[HSE06] Ca2Cu4ZnGa3 (P-4m2), neutral antisite Cu on the Ga sublattice (5-fold site), 30-atom cell, from the pure elements (remark: doubtful: it includes the strain energy of another functional's geometry): ΔEf = 0.84 eV
[r2SCAN+SOC] HfAs (Cmcm), (001)-oriented surface, 10.9 Å film: E_surf = 1.88 J/m²
[LDA] SrNbIr (P4/nmm), (100)-oriented surface, 4.5 Å film: work function Φ = 1.70 eV
[HSE06] La6PtSe5 (C2/m): computed band gap = 0.00 eV
[r2SCAN+D3(BJ)-ATM+SOC] W5S7Se3 (Cm), 2D form, 1 layer (remark: doubtful): E_vac − E_VBM = 5.38 eV
[PET-OMat-S (machine-learned potential)] TlPbBr3 (Cmcm): volume per atom = 36.8 Å3/atom
[PBEsol] Mn2CoGe (F-43m), Nb incorporated on the Ge sublattice, 1 in 8 (remark: doubtful): ΔE_sub = 0.99 eV
[r2SCAN] WRu2Ir (Cmcm): Debye temperature from elastic wave velocities = 479.4 K
[TASK] Mg2Cd2STe3 (Cm), (010) surface, 4.4 Å film: E_vac − E_VBM = 6.14 eV
[PET-OMAD-S (machine-learned potential)] Ge2TeSe (P2/m) (remark: doubtful: it includes the strain energy of another functional's geometry): excess enthalpy over a mechanical mixture of R-3m GeTe and R-3m GeSe = 6.535 meV/atom
[N12] Co2NiCuAl4 (P4/mmm), neutral Al vacancy, 32-atom cell, from the pure elements (remark: doubtful: it includes the strain energy of another functional's geometry): ΔEf = 3.03 eV
[SCAN] epsilon-indium monoselenide (P-6m2), 2D form, 1 layer: computed min. direct gap = 1.985 eV; vs experimental value: InSe (P-6m2): optical gap = 1.9 eV (film, 2 layers, 300 K, photoluminescence)
[HSE06] V2MoNi (P4/mmm): volume per atom = 13.0 Å3/atom
[HSE06] MgGaAs (C2) (remark: doubtful): computed min. direct gap = 0.732 eV
[r2SCAN] TiRhCu4 (F-43m): DOS within ~0.4 eV of EF = 0.621 states/eV per atom
[HSE12s] CaAg3Ga3 (P2_1/m), (010)-oriented surface, 10.9 Å film: DOS within ~0.2 eV of EF = 0.355 states/eV per atom
[PET-MAD-S 1.6 (machine-learned potential)] Ga2In8As3PSb6 (Pm): G_Hill = 23.14 GPa, VRH-averaged elastic modulus E = 59.92 GPa, highest Γ-point phonon frequency of the simulation cell = 299.6 cm^-1, excess enthalpy over a mechanical mixture of R3m GaIn4As2Sb3 and R3m GaIn4P2Sb3 = 0.141 meV/atom, VRH Poisson's ratio = 0.295, theoretical Vickers hardness (Hv, empirical model) = 3.494 GPa
[r2SCAN] cobalt(II) selenide, S incorporated on the Se sublattice in a sheet, 1 in 18: unit-cell parameter a = 3.696 Å, vertical height h between the lowest and highest atoms = 3.079 Å, average of the 4 shortest interatomic distances from the doping site = 2.122 Å, relative change in area per atom = -0.548 %
[PBEsol] ilmenite-type magnesium metagermanate (R-3), Mo incorporated on the Mg sublattice, 1 in 8 (remark: doubtful: the moment doesn't fit the electron count, so bands are partly filled on this k-mesh): net μ_spin per cell = 2.382 μB, largest atomic spin magnetic moment = 1.478 μB
[SevenNet-l3i5 (machine-learned potential)] Ta4NbGe3 (I4/mcm), (100) surface, 10.1 Å film: E_surf = 2.04 J/m²
[r2SCAN] V2RhC (P63/mmc), (11-20) surface, 7.1 Å film: DOS within ~0.2 eV of EF = 0.830 states/eV per atom
[PBEsol] Ag2PbSnCl6 (R3), Te substituting for Cl (site 1 of 2), 1 in 24: unit-cell parameter a = 7.058 Å, lattice constant c = 19.10 Å, average of the 4 shortest interatomic distances from the doping site = 2.790 Å, per-atom volume change ΔV/V0 = 2.724 %
[MS0] Rb2TeO2F4 (I4/m): computed widest gap in the density of states around EF = 4.083 eV, computed ε(lowest unoccupied) − ε(highest occupied) = 4.083 eV
[HSE06] tricalcium tungstate (R-3): formation enthalpy = -2.89 eV per atom; vs experimental value: Ca3WO6 (P21/c): formation enthalpy = -2930 kJ/mol (298 K, thermochemical tables)
[PET-OMAD-S (machine-learned potential)] Ag2SbAsSe2 (Pmn21): volume per atom = 26.7 Å3/atom
[LDA] Sr2Au4AgZn3 (C222), Ni incorporated on the Zn sublattice (5-fold site), 1 in 9 (remark: doubtful: it includes the strain energy of another functional's geometry): ΔE_sub = 0.77 eV
[LDA] CoCu2Al2 (I4/mmm): DOS within ~0.4 eV of EF = 0.808 states/eV per atom, spin polarization P close to the Fermi level = -51.71 %, largest atomic spin magnetic moment = 1.362 μB
[vdW-DF2] Ti2SiN (P6_3/mmc), Sn incorporated on the Si sublattice, 1 in 8 (remark: doubtful: it includes the strain energy of another functional's geometry): ΔE_sub = 1.03 eV
[r2SCAN] Ga4Al3Sb7 (P1), neutral Al-on-Ga antisite (site 2 of 2), 28-atom cell: average outward displacement of the defect's nearest neighbors = 0.011 Å, maximum change in position of a host atom = 0.012 Å
[r2SCAN] LaYAgZn (F-43m), Li incorporated on the Ag sublattice, 1 in 8: DOS within ~0.4 eV of EF = 0.896 states/eV per atom
[SevenNet-l3i5 (machine-learned potential)] La2AgAu (Pmn2_1): shear sound speed (polycrystalline) = 1.093 km/s, Debye temperature from elastic wave velocities = 120.7 K
[HSE12s] Mg3Y4Bi (R-3m), (11-20)-oriented surface, 8.0 Å film (remark: doubtful: it includes the strain energy of another functional's geometry): E_surf = 0.87 J/m²